First-principles data

Within MS2, a freestanding sheet of WSSe is found to have a calculated electronic band gap of 1.7 eV.
Within HSE, AlB3N4 (Amm2) is found to have a calculated electronic band gap of 4.0 eV.
Within GGA-PBE, Pt₂Te₃ (R3̄m, no. 166) (+2.4% uniaxial strain along [0001]) is found to have a calculated electronic band gap of 0.0 eV.
Within HSE06@PBE, Sn₂GeSi₃N₈ (Pm, no. 6) (+2.25% biaxial strain in the (001) plane, other dimensions held) is found to have a calculated electronic band gap of 3.1 eV.
Within HSE06@PBE, BaSnS₂ (P2₁/c, no. 14) (+1% uniaxial strain along [010]) is found to have a calculated electronic band gap of 2.2 eV. As measured, unstrained BaSnS2 (monoclinic, P21/c) has a band gap of 2.4 eV.
BST50 (Pm, no. 6) (-1.5% uniaxial strain along [100]) was studied in HSE, where its calculated electronic band gap equals 3.4 eV. In experiments on Ba0.5Sr0.5TiO3 (alloy, Pm-3m), the optical gap is 3.2 eV (film, spin-coated at 8000 rpm on Si, annealed at 850 C, Tauc plot from reflectance).
Within GGA-PBEsol, Na₉Ga₄ (Cmcm, no. 63) (-4.5% biaxial strain in the (001) plane, other dimensions held) is found to have a calculated electronic band gap of 0.0 eV.
GeSi₃ (Imm2, no. 44) (+1.5% biaxial strain in the (010) plane) was studied in GFN1-xTB (tight binding), where its calculated electronic band gap equals 0.3 eV.
Within GGA-PBE, hexagonal tungsten disilicide (P6₂22, no. 180) (-3.6% biaxial strain in the (0001) plane, other dimensions held) (remark: doubtful: the gap is so narrow that the bands may be crossed or inverted) is found to have a calculated electronic band gap of 0.1 eV. Experiment gives WSi2 (hexagonal, P6222) a band gap of 0.4 eV (film, from temperature dependence of resistivity, resistivity versus temperature).
Within r²SCAN+D4, monoclinic KO₃Cl (P2₁/m, no. 11) is found to have a calculated electronic band gap of 5.9 eV. In the lab, it shows a band gap of 8.0 eV (reflection and photoemission yield spectra).
wurtzite ZnO (P63mc) (+0.75% biaxial strain in the (0001) plane) was studied in GGA-PBE (remark: doubtful), where its calculated electronic band gap equals 0.7 eV. Measurements on unstrained ZnO (adamantine, P63mc) find a band gap of 3.3 eV (300 K).
Within HSE06@PBE, Mg4HfSiO8 (C2/m) (at 16 GPa) is found to have a calculated electronic band gap of 5.5 eV.
Ga₄PAs₃ (P4̄3m, no. 215) was studied in HSE06+D3(BJ), where its calculated electronic band gap equals 1.8 eV. In the lab, Ga4PAs3 (alloy, F-43m) shows a band gap of 1.72 eV (film, photoluminescence).
Within GW (G₀W₀@PBE), TiGeO4 (F-43m) is found to have a calculated electronic band gap of 6.9 eV.
FePdAs2Se2 (P21) was studied in LDA, where its calculated electronic band gap equals 0.2 eV.
Within r²SCAN+SOC, a freestanding sheet of MoSnS₂Se₂ is found to have a calculated electronic band gap of 0.0 eV.
Within rev-vdW-DF2, HfZr₃O₈ (Amm2, no. 38) (+0.75% uniaxial strain along [010]) is found to have a calculated electronic band gap of 4.1 eV.
ScInN₂ (R3̄m, no. 166) was studied in WC, where its calculated electronic band gap equals 1.0 eV.
Within r²SCAN, AlB₁₂C₂ (R3̄m, no. 166) is found to have a calculated electronic band gap of 0.0 eV.
Within GGA-PBEsol, RbLiTa₂O₆ (Fm3̄m, no. 225) (at 2.5 GPa) is found to have a calculated electronic band gap of 2.2 eV.
MgZnSi₂O₆ (Cm, no. 8) was studied in r²SCAN, where its calculated electronic band gap equals 4.2 eV.
Within LDA, CaPb9Co2 (P6/mmm) is found to have a calculated electronic band gap of 0.0 eV.
W₅S₆Se₄ (Cm, no. 8) was studied in HSE06@PBE, where its calculated electronic band gap equals 1.5 eV.
Be₃ZnO₄ (Amm2, no. 38) (+0.75% uniaxial strain along [010]) was studied in r²SCAN, where its calculated electronic band gap equals 4.1 eV.
Within LDA, AuPb2Sn2 (Ccc2) is found to have a calculated electronic band gap of 0.0 eV.
Within HSE06@PBE, KAgBr2 (P-3m1) (+1.5% biaxial strain in the (0001) plane) is found to have a calculated electronic band gap of 3.6 eV.
Au₂AgIn (Pmm2, no. 25) (+2.4% shear strain between [001] and [100]) was studied in GGA-PBEsol, where its calculated electronic band gap equals 0.0 eV.
In₂GaPAs₂ (Cm, no. 8) (-2% biaxial strain in the (001) plane) was studied in HSE06+D4, where its calculated electronic band gap equals 1.1 eV.
lead metastannate (P4mm, no. 99) was studied in GGA-PBE, where its calculated electronic band gap equals 1.0 eV. As measured, PbSnO3 (Fd-3m) has a band gap of 2.8 eV (powder, UV-vis diffuse reflectance).
Cu₃AgI₄ (P4̄3m, no. 215) was studied in SCAN, where its calculated electronic band gap equals 1.4 eV.
Within GGA-PBEsol, TiMoRe2 (Fm-3m) is found to have a calculated electronic band gap of 0.0 eV.
gallium phosphide (R3̄m, no. 166) was studied in GGA-PBE, where its calculated electronic band gap equals 0.8 eV. Experiment gives GaP (zincblende, F-43m) a band gap of 2.3 eV (300 K).